Within vdW-DF-cx, ThSi2-type USi₂ is found to have a spin moment of uranium of 1.58 μ_B.

Bi2WO6 (space group Pca21) (on the r2SCAN structure) was studied in HSE06 with spin-orbit coupling, where its theoretical minimum direct band gap equals 3.31 eV.

Within HSE, NdGaO₃ (space group #62) is found to have a volume of 11.6 Å³ per atom. In the lab, it shows a volume of 11.44 Å³/atom (diffraction).

Within revPBE, Reuss's bound, as under hydrostatic pressure, monoclinic NaNiO₂ is found to have a compression modulus of 88 GPa. In experiments on it, the bulk modulus is 119.6 GPa (monoclinic Jahn-Teller distorted layered, 290 K, high-pressure neutron powder diffraction).

Within PBE+D3, Ba6Ge25 (space group P4132) is found to have a volume of 24.9 Å³ per atom.

foordite (SnNb₂O₆) was studied in r2SCAN0, where its lattice parameter along the a axis equals 17.049 Å, its lattice parameter b equals 4.859 Å, its lattice parameter c equals 5.551 Å and its angle β between lattice vectors a and c equals 91.29 °. Experimentally, SnNb2O6 (C2/c) has a = 17.12 Å (film, 20 nm, X-ray diffraction, on the paper's own axes).

Within r2SCAN0, BaFeF₄ (space group #36) is found to have a theoretical minimum direct band gap of 5.03 eV.

Cs2Ag2TiS4 (space group P42/mcm) was studied in GGA-PBE, where its formation energy from the elements equals -1.03 eV atom⁻¹.

Within vdW-DF3-opt2, MnPd (space group #221) (remark: in its own antiferromagnetic order) is found to have a net spin moment of 0.00 μB/atom.

Within revPBE+D3, Mg₇Si₄O₁₄(OH)₂ (space group #5) is found to have a compression modulus of 139 GPa. In the lab, Mg1.75SiH0.5O4 (alloy, hydrous wadsleyite, Imma) shows a bulk modulus of 153 GPa (single crystal, 298 K, K0' fixed at 4, X-ray diffraction).

Within GGA-PBEsol, Y₃Fe₅O₁₂ (space group #230) is found to have a compression modulus of 160 GPa. In the lab, Y3Fe5O12 (Ia-3d) shows a bulk modulus of 163.1 GPa (garnet, single crystal, 298 K, from single-crystal stiffnesses).

Within r²SCAN, BaLa₂ZnO₅ (space group #140) is found to have an ε∞ of 4.45.

Within HSE, lawrencite (FeCl2) (space group R-3m) (on the r2SCAN+D4 structure) (remark: on the structure from r²SCAN+D4) is found to have an ε∞ of 3.35.

vacancy-ordered double perovskite Rb₂SnBr₆ was studied in PBE0, where its formation energy from the elements equals -1.33 eV atom⁻¹.

Within vdW-DF3-opt2, Cs₂AgVS₄ (space group #70) is found to have a lattice parameter along the a axis of 5.782 Å, a lattice parameter b of 13.894 Å and a lattice parameter c of 23.835 Å. Experiment gives Cs2AgVS4 (Fddd) a = 5.846, b = 13.943, c = 24.241 Å (on the paper's own axes).

Within HSEsol, rhombohedral B₄C (space group #166) is found to have an ε∞ of 7.26.

cubic NaClO₃ was studied in PBEsol, at 300 K with vibrations, on the crystal relaxed again in that, where its volume equals 14.9 Å³ per atom. As measured, it has a volume of 14.24 Å³/atom (diffraction).

Rb₅Li₆B₁₁O₂₂ (space group #5) was studied in BLYP, where its volume equals 13.2 Å³ per atom. As measured, Rb5Li6B11O22 (C2) has a volume of 12.34 Å³/atom (153 K, diffraction).

GdRh2 (space group Fd-3m) was studied in r2SCAN+D3, where its net spin moment equals 2.34 μB/atom. When GdRh2 (Fd-3m) is measured, the saturation moment per atom is 2.343 μB (magnetisation in fields up to 50 kOe).

CdCl2-type NiCl₂ was studied in HSE06+D3 (remark: D3 may have made this false), where its volume equals 19.6 Å³ per atom. In experiments on it, the volume is 20.31 Å³/atom (diffraction).

zinc blende InP (r2SCAN+rVV10 optimized structure) was studied in r2SCAN with spin-orbit coupling, by independent particles and with the shift to HSE06's gap, where absorption reaches 1 per μm, where its theoretical opt. band gap equals 1.47 eV. When InP (F-43m) is measured, the band gap is 1.35 eV (300 K).

CsCl-type LaMg was studied in HSEsol, where its lattice parameter along the a axis equals 3.940 Å. In the lab, LaMg (Pm-3m) shows a = 3.98 Å (B2).

L10 TiAl was studied in r²SCAN (remark: in its own antiferromagnetic order), where its net spin moment equals 0.00 μB/atom.

VOCl (space group #59) was studied in RPBE (remark: it relaxed far from the starting structure), where its lattice parameter along the a axis equals 3.391 Å, its lattice parameter b equals 3.796 Å and its lattice parameter c equals 9.465 Å. As measured, it has a = 3.77, b = 3.297, c = 7.907 Å (orthorhombic Pmmn, paramagnetic, 150 K, neutron powder diffraction, on the paper's own axes).

TlPbI₃ (space group #63) (r2SCAN+rVV10 optimized structure) was studied in G0W0 and the Wannier-Mott model, for the lowest exciton, which may be dark or indirect (remark: with the binding by the Wannier–Mott model), where its theoretical opt. band gap equals 3.27 eV. Experiment gives it a band gap of 2.25 eV (single crystal).

Re3B (space group Cmcm) was studied in r2SCAN, corrected for spin-orbit coupling, where its formation energy from the elements equals -0.19 eV atom⁻¹.

Within MS2, alpha-SnO is found to have a volume of 17.8 Å³ per atom. Experimentally, it has a volume of 17.46 Å³/atom (diffraction).

Within PBE0, Pt₂B (space group #194) is found to have a net spin moment of 0.07 μB/atom.

Within r2SCAN+U with independent particles and HSE06's gap, inverse spinel CoGa₂O₄ (space group #74) (r2SCAN+U relaxed structure) is found to have an ε∞ of 3.80.

Within r2SCANh, rock-salt KBr (space group Fm-3m) is found to have a static dielectric constant κ of 4.8. Experimentally, it has a static permittivity of 4.9.

Within HSEsol, zinc blende CuCl is found to have a volume of 19.1 Å³ per atom. Experiment gives CuCl (F-43m) a volume of 19.90 Å³/atom (diffraction).

Within revPBE+D3, SnP2S6 (space group R3) is found to have a formation energy from the elements of -0.32 eV atom⁻¹.